First-principles data

DFT (PBEsol) run on Mg2ZnO3 (space group Immm), at 2 GPa finished: lowest optical phonon at the zone centre (negative if imaginary) = 163.4 cm⁻¹, mean lattice thermal conductivity at 300 K = 18.62 W/(m K), mean lattice thermal conductivity at 300 K with a single isotope of each element = 19.11 W/(m K)
MACE-MPA-0 (machine-learned potential) run on In4Al2P3Sb3 (space group P3m1) finished: lowest optical phonon at the zone centre (negative if imaginary) = 25.84 cm⁻¹
r2SCAN meta-GGA run on α-PbO2-type SnO2 (space group Pbcn), +3.6% shear strain between [010] and [100] finished: lowest optical phonon at the zone centre (negative if imaginary) = 143.1 cm⁻¹, mean electronic relative permittivity = 4.217, long-wavelength refractive index (mean over directions) = 2.054; vs observed: unstrained SnO2 (P42/mnm): electronic permittivity 4.05 (average over crystal directions); unstrained SnO2 (rutile, P42/mnm): refractive index 2 (approximate)
BLYP run on TaBiO5 (space group C2/c) finished: mean electron mass = 1.40 m_e
BEEF-vdW run on TaCu (space group Cmcm) finished: volume = 15 Å³/atom
HSE06 hybrid DFT run on PdAuSn (space group F-43m) (remark: without LO-TO splitting) finished: top optical phonon = 160 cm-1
SevenNet-0 (machine-learned potential) run on NbRu2Al (space group Fm-3m), -1.6% uniaxial strain along [001] finished: volume = 15 Å³/atom; vs observed: unstrained NbRu2Al (Fm-3m): volume 14.43 Å³/atom (diffraction)
HSE06 hybrid DFT run on MoOBr2I2 (space group C2/m) finished: density of states within about 0.2 eV of the Fermi level = 0.137 states/eV per atom
HSE06+D3 run on ordered GaTe0.5Se0.5 (space group P-6m2) finished: lattice constant a = 3.926 Å, lattice constant c = 16.67 Å, density = 5.164 g/cm³, mean distance to the nearest neighbour = 2.506 Å, shortest distance from Se to its first shell of neighbours = 2.509 Å, longest distance from Se to its first shell of neighbours = 2.509 Å
PET-MAD-S 1.6 (machine-learned potential) run on Cu2ZnGeS2Se2 (space group Fmm2) finished: volume = 20 Å³/atom
DFT (PBEsol) run on ordered BeSiP1.5Sb0.5 (space group C2) finished: energy of formation = -0.2 eV/atom
DFT (PBEsol) run on MgLuY (space group I4mm) (remark: doubtful: the average over energy may be far from the value at the Fermi level itself, and can even change the other way) finished: density of states within about 0.2 eV of the Fermi level = 1.602 states/eV per atom